Simulation summary

We ran PET-MAD on the (31$\bar{1}$) surface plane of lead zirconium oxide (PbZr$_{2}$O$_{6}$) in P2$_{1}$/c and found that its adsorption energy of whole CH4 by a learned potential, which relaxed the structures is -0.34 eV.
When BaCaBi6 in Fm-3m is calculated with r²SCAN, the density is 9.16 g/cm³, the energy above competing phases is 89 meV/atom, the cohesive energy is 2.67 eV/atom and the states at Fermi level is 0.49 per eV per atom.
We ran HSE on Ni$_{2}$CuSn intermetallic in Fm$\bar{3}$m and found that its calculated band gap is 0.00 eV.
When the Mg$_{2}$LiAsI$_{2}$ (0001) surface in P$\bar{3}$m1 is calculated with r²SCAN+rVV10, the ionization potential is 5.09 eV.
When palmierite-type Nb$_{2}$Ba$_{3}$O$_{8}$ in R$\bar{3}$m is calculated with HSE, the calculated least direct gap is 6.22 eV and the calculated band gap with spin-orbit coupling is 6.14 eV.
We ran r²SCAN+rVV10 on the (001) surface plane of hafnium titanium oxide (HfTi$_{3}$O$_{8}$) in P$\bar{1}$ and found that its ionization potential is 7.04 eV.
We ran r²SCAN on Zr13Nb3N16 in P-6m2 and found that its bulk modulus is 261 GPa.
When the LaCaPTe (11$\bar{2}$0) surface in R3m is calculated with r²SCAN (remark: on (11−20), next to La and P), the barrier to splitting gaseous H2 in r2SCAN is 0.08 eV, the barrier to splitting adsorbed H2 in r2SCAN is 0.25 eV and the transition-state energy for splitting H2 in r2SCAN is 0.08 eV.
We ran r²SCAN on Lu2BeSiO6 in P21/c and found that its net moment is 0.00 μB per atom.
We ran HSE on copper scandium tungsten oxide (CuScW$_{2}$O$_{8}$) in C2/c and found that its calculated least direct gap is 2.03 eV and its calculated band gap with spin-orbit coupling is 1.83 eV.
We ran r²SCAN on the B$_{3}$C$_{17}$ (0001) surface in R$\bar{3}$ and found that its surface energy is 2.97 J/m².
When MoBi$_{30}$SbSe$_{40}$S$_{8}$ in P1 is calculated with r²SCAN+rVV10 (remark: the magnetic order is undecided), the net moment is 0.04 μB per atom.
We ran r²SCAN+rVV10 on Ba$_{2}$La$_{2}$Bi$_{3}$ intermetallic in I2$_{1}$3 and found that its shear modulus is 23 GPa and its Young's modulus is 58 GPa.
We ran HSE on gadolinium oxide (Gd$_{2}$O$_{3}$) in R$\bar{3}$m and found that its calculated least direct gap is 5.00 eV. Measurements on Gd2O3 (C2/m) find an optical gap of 5.1 eV (roughly, at an unstated temperature, by electron energy-loss spectroscopy, on a thinned polycrystal).
When cesium yttrium zirconium nitride (CsY$_{2}$Zr$_{2}$N$_{5}$) in R$\bar{3}$m is calculated with r²SCAN, the density is 6.12 g/cm³ and the cohesive energy is 6.07 eV/atom.
When the SrN$_{2}$O$_{6}$ (111) surface in Pa$\bar{3}$ is calculated with r²SCAN, the surface energy is 0.26 J/m².